Simulation summary

Q: What does rSCAN give for Sb [Im-3m]?
A: The volume is 26.9 Å³ per atom.
In the lab, Sb (R-3m) shows a volume of 30.20 Å³/atom (diffraction).